{"compound": "B3Nb2", "space_group": "Cmcm, orthorhombic", "system": "(111) surface plane", "method": "r²SCAN", "specific surface energy [J/m2]": 2.69}
{"compound": "Ag4F7Li", "space_group": "P1, triclinic", "method": "r²SCAN", "cell volume per atom [A^3/atom]": 13.3}
{"compound": "F6SnTi", "space_group": "Fm-3m, cubic", "method": "r²SCAN", "cell volume per atom [A^3/atom]": 19.4}
{"compound": "Ti3W", "space_group": "P21/m, monoclinic", "method": "r²SCAN", "magnetic moment per atom [μ_B/atom]": 0.00}
{"compound": "O6TaTi2", "space_group": "C2/m, monoclinic", "method": "r²SCAN+U", "G [GPa]": 137, "Young's modulus [GPa]": 347}
{"compound": "Al8Cr4La", "space_group": "I4/mmm, tetragonal", "method": "r²SCAN", "cell volume per atom [A^3/atom]": 16.9}
{"compound": "CoSc2", "space_group": "I4/mcm, tetragonal", "system": "no spin", "measured": "CoSc2 (I4/mcm): formation enthalpy -80.09 kJ/mol (powder, direct synthesis calorimetry)", "method": "r²SCAN", "ΔHf [eV per atom]": -0.12}
{"compound": "Cl2LiTl", "space_group": "Cmcm, orthorhombic", "method": "AFQMC on cohesion (with the RPA's size correction)", "AFQMC atomization energy per atom [eV per atom]": 3.31, "ratio of the correlation contribution to the total cohesive energy [%]": 30.9}
{"compound": "Sr3Sc2O6", "space_group": "I4/mmm", "method": "diffusion Monte Carlo on cohesion (with LDA's fixed nodes)", "E_coh (DMC) [eV per atom]": 6.00}
{"compound": "ordered ZnSiAs1.5P0.5", "space_group": "C2, monoclinic", "method": "r²SCAN", "ΔHf [eV per atom]": -0.31}
{"compound": "Sc2Re2B2C", "space_group": "C2/m", "system": "(11-2) surface", "method": "r²SCAN", "electron work function [eV]": 3.73}
{"compound": "AuLaO2", "space_group": "P63/mmc, hexagonal", "method": "r²SCAN", "G [GPa]": 18, "Young's modulus [GPa]": 52}